compound, space group, case, measured, functional, remark, result
MnFe8Co3Ni4, P4mm, -, -, DFT-PBEsol, doubtful, elastic constant C13 160.6 GPa; elastic constant C33 298.5 GPa; elastic constant C44 140.3 GPa; largest spin moment on one atom 2.547 μB; Poisson's ratio (Hill average) 0.288
cubic palladium diselenide, -, "point defect Sb_Pd, 1/8 substitution", -, DFT-PBEsol, -, substitution energy 1.22 eV
CaAsP2, P-1, -, -, hybrid DFT (HSE06), -, lattice constant a 4.428 Å; lattice constant b 6.617 Å; lattice constant c 6.873 Å; density 3.419 g/cm³; mean distance to the nearest neighbour 2.401 Å; mean distance from Ca to its 9 nearest neighbours 3.140 Å
MgAuCu2, P4/mmm, -, -, DFT (r2SCAN), -, lattice constant a 3.860 Å; lattice constant c 3.861 Å
KFeAs, P4/nmm, "Cu substituting for Fe, 1 in 8", -, DFT-PBEsol, -, substitution energy 0.05 eV
γ′-trinickel aluminide, No. 221, "(311) surface plane, 5.3 Å thick layer", -, DFT (r2SCAN), doubtful, work function 4.46 eV
Sc6AsS5, No. 12, "(010) surface plane, 11.0 Å thick layer", -, DFT (r2SCAN), -, density of states within about 0.2 eV of the Fermi level 0.457 states/eV per atom
In3Se4, R-3m, "Mn substituting for In (3-fold site), 1 in 12", -, r²SCAN+D3(BJ), -, substitution energy -0.41 eV
SrNiTeO6, No. 149, -, -, DFT (r2SCAN), -, volume 13.2 Å³ per atom
RuNi8, No. 139, "(110) surface plane, 10.5 Å thick layer", -, hybrid DFT (HSE06), "doubtful: the cells may be in different spin or electronic states, so their differences needn't come from the stated change", work function 4.15 eV
pyrite-type magnesium peroxide, -, -, "MgO2 (Pa-3): a = 4.839 Å (nanostructure, powder XRD matched to a JCPDF card)", hybrid DFT (HSE06), -, lattice constant a 4.834 Å
Ca2BeN2, I4/mmm, "O substituting for N, 1 in 10", -, SCAN+rVV10, "doubtful: the moment doesn't fit the electron count, so bands are partly filled on this k-mesh", theoretical widest gap near the Fermi level 1.141 eV; theoretical gap between filled and empty levels 0.000 eV
NiCo3Al4, No. 65, -, -, DFT (r2SCAN), -, density of states within about 0.4 eV of the Fermi level 0.535 states/eV per atom
Cs2MnCl6, No. 225, "(110) surface plane, 3.6 Å thick layer", -, PBEsol+SOC, doubtful: it includes the strain energy of another functional's geometry, surface energy 0.12 J/m²
LaZnAl, No. 12, "(110) surface plane, 7.9 Å thick layer", -, DFT (r2SCAN), -, work function 3.16 eV
Cs2VF4, No. 139, "(100) surface plane, 8.5 Å thick layer", -, hybrid DFT (HSE06), not the ground state, theoretical band gap 1.93 eV
AsP, No. 11, "two-dimensional (2D) nanosheet, layer count 4", -, vdW-DF2, -, ionization energy 4.98 eV
ZrS2, R-3m, "sheet, 4 layers", -, r²SCAN+D3(BJ)-ATM, -, electron effective mass 0.50 electron masses
Li2AgAsS4, I-42m, "(100) surface, 11.1 Å film", -, sX-LDA, -, theoretical band gap 2.06 eV
Y4Cu3Zn, P4/mmm, -, -, HISS, -, density of states within about 0.4 eV of the Fermi level 0.515 states/eV per atom
Rb4Zn2PbSn, No. 38, -, -, vdW-DF3-opt1, doubtful: it includes the strain energy of another functional's geometry, formation energy -0.18 eV per atom
CoCuAl3, No. 160, -, -, DFT (r2SCAN), doubtful, volume 13.8 Å³ per atom
Ti4Al5, No. 139, "point defect Ti_Al⁰ (next to 8 Al and 4 Ti), 27-atom supercell", -, DFT (r2SCAN), -, mean outward shift of the defect site's first shell of neighbours -0.013 Å; largest shift of a host atom 0.027 Å
Ta4Mn6NiAu, No. 164, -, -, SCAN+rVV10, -, density of states within about 0.4 eV of the Fermi level 0.832 states/eV per atom
Ni2Cu13, No. 2, -, -, hybrid DFT (HSE06), -, density of states within about 0.4 eV of the Fermi level 0.270 states/eV per atom
Sr2Sb2Te, -, "(101) film, about 12 Å thick (on the ordered crystal's own axes), with Nb for the outermost Sb", -, DFT (r2SCAN), -, density of states within about 0.2 eV of the Fermi level 0.884 states/eV per atom
K5AuBi2, No. 166, -, -, SCAN, -, theoretical widest gap near the Fermi level 0.542 eV; theoretical gap between filled and empty levels 0.542 eV
Sr3Mg2Al4, No. 12, "(010) surface plane, 9.6 Å thick layer", -, hybrid DFT (HSE06), -, theoretical band gap 0.00 eV
Zn2NI, No. 62, "point defect Te_I, 1/8 substitution", -, r²SCAN+D3(BJ), -, net spin moment of the cell 1 μB; largest spin moment on one atom 0.425 μB
Ru8Si9Ge3, No. 5, -, -, DFT (r2SCAN), "doubtful: the cells may differ in a second way, such as a distortion that only some of them made, so their differences needn't come from the stated change", formation energy -0.51 eV per atom
MnFePt2Ni8, No. 12, -, -, hybrid DFT (HSE06), -, volume 12.3 Å³ per atom
Sr2FeNbO6, P21/c, "(010) surface, 5.6 Å film", -, DFT (r2SCAN), not the ground state, largest spin moment on one atom 3.768 μB